{"compound": "orthorhombic Mo5B2Si", "space_group": "#69", "system": "substitutional In impurity at the Si site, 1 in every 4 substituted", "method": "PET-OMat-S (machine-learned potential)", "ΔE_sub [eV]": 3.35}
{"compound": "3R-MoSSe", "space_group": "#160", "system": "two-dimensional (2D) nanosheet, 4-layer slab", "method": "PBE+D3(BJ)", "mean nearest-neighbour distance [Å]": 2.445, "height difference Δz between the highest and lowest atoms [Å]": 21.68, "mean interlayer distance [Å]": 6.146}
{"compound": "monoclinic Cs2Y2Hg2Se3S3", "space_group": "#8", "method": "WC", "remark": "doubtful: it includes the strain energy of another functional's geometry", "E_mix (ref. CsYHgSe3 and CsYHgS3, both Cmcm) [meV per atom]": 5.592}
{"compound": "orthorhombic Sr2PdO3(001) slab", "space_group": "#71", "system": "film thickness 12.7 Å", "method": "r²SCAN", "specific surface energy [J/m^2]": 0.73}
{"compound": "trigonal GeSSe", "space_group": "#156", "system": "two-dimensional (2D) nanosheet, 3-layer slab", "method": "r2SCAN+D3(BJ)", "remark": "doubtful", "electron affinity (EA) [eV]": 5.52}
{"compound": "Ge3N4", "space_group": "I-43d", "system": "neutral Ge vacancy, 28-atom cell", "method": "PBE0", "computed ε(lowest unoccupied) − ε(highest occupied) [eV]": 2.340, "net spin magnetic moment per cell [μB]": 4, "largest local spin magnetic moment μ_spin [μB]": 0.572}
{"compound": "tetragonal La2MnCoSi2", "space_group": "#115", "method": "WC", "remark": "doubtful", "average DOS within approximately ±0.4 eV of the Fermi level [states/eV per atom]": 0.843}
{"compound": "rock salt PbSe", "space_group": "#225", "system": "neutral F in an interstitial position, 32-site supercell, μ_Pb at the Pb-rich limit", "method": "PBE", "defect formation energy [eV]": -1.74}
{"compound": "hexagonal close-packed Ni(10-10) slab", "system": "film thickness 17.2 Å", "method": "PBE", "computed energy gap [eV]": 0.00, "measured": "bulk Ni (phase not stated): band gap = 0 eV (a metal, no gap)"}
{"compound": "chalcopyrite CuTlSe2(110) slab", "system": "film thickness 4.1 Å", "method": "WC", "electron affinity (EA) [eV]": 4.72}
{"compound": "Li2BaSrF6", "space_group": "P4/mmm", "method": "SevenNet-0 (machine-learned potential)", "G_Hill [GPa]": 38.73, "VRH-averaged elastic modulus E [GPa]": 97.67, "elastic stiffness constant C11 [GPa]": 122.9, "elastic stiffness constant C12 [GPa]": 43.22, "elastic stiffness constant C13 [GPa]": 39.18, "elastic stiffness constant C33 [GPa]": 123.2}
{"compound": "CeCo2Si2", "space_group": "I4/mmm", "method": "PBEsol", "cell parameter a [Å]": 3.881, "c [Å]": 9.727, "measured": "a = 3.96, c = 9.78 Å (diffraction)"}
{"compound": "ScAl7N8", "space_group": "Pm", "system": "neutral Sc-on-Al antisite (site 4 of 7), 32-atom cell", "method": "PBE", "average nearest-neighbor outward relaxation at the defect site [Å]": 0.118, "max. displacement of host atoms [Å]": 0.131}
{"compound": "In2Ga2AlAs5", "space_group": "R3m", "method": "SevenNet-0 (machine-learned potential)", "atomic volume [A^3/atom]": 26.1}
{"compound": "cubic HfZrMo4", "space_group": "#216", "system": "substitutional Ta impurity at the Zr site, 1 in every 4 substituted", "method": "r²SCAN", "remark": "doubtful: it includes the strain energy of another functional's geometry", "ΔE_sub [eV]": 0.41}
{"compound": "orthorhombic Ta2AsP(010) slab", "space_group": "#44", "system": "film thickness 5.1 Å", "method": "PBEsol", "work function φ [eV]": 4.59}